Calculated properties

* monoclinic Sc3Te (space group P21/m): DFT-r2SCAN Bader partial charge averaged over Sc sites 0.56 e, Bader partial charge averaged over Te sites -1.68 e
* triclinic C18H20O4 (space group P-1): r2SCAN+rVV10 volume 8 Å^3/atom [experimental value: volume = 9.08 Å³/atom (293 K, diffraction)]